Simulation summary

crystal; space group; case; functional; result; experiment
TaPt2; Fd-3m; -; BLYP; density of states N(E) averaged over approximately EF ± 0.2 eV 1.040 states/eV per atom; -
Ti2Co3Al; P4/mmm; -2.25% biaxial strain in the (001) plane; PBEsol+DMFT; "largest screened d-shell local moment in the paramagnetic phase 0.459 Bohr magnetons; largest equal-time local magnetic moment of any d shell 1.609 Bohr magnetons; mass enhancement factor 1.530"; -
C3Cl3N3; C2/c, monoclinic; -; SevenNet-0+D3(BJ) (machine-learned potential); volume per atom 17.4 Å^3/atom; C3Cl3N3 (Pmmn): volume 21.63 Å³/atom (diffraction)
PtSn2ZrSe8; P2/m, monoclinic; -; r2SCAN+D3(BJ); volume per atom 25.4 Å^3/atom; -
SnIn2S; P1, triclinic; -; SevenNet-0 (machine-learned potential); "isotropic aggregate VS 1.044 km/s; Debye characteristic temperature from elastic data 109.7 K"; -
SnCdO2; Pmm2, orthorhombic; -; rVV10; volume per atom 18.0 Å^3/atom; -
CuHfSi; P63/mmc, hexagonal; -; r2SCAN+rVV10; ΔEf -0.60 eV/atom; -
D024 Pt3Ti; -; -; DFT (LDA); density of states N(E) averaged over approximately EF ± 0.4 eV 0.605 states/eV per atom; -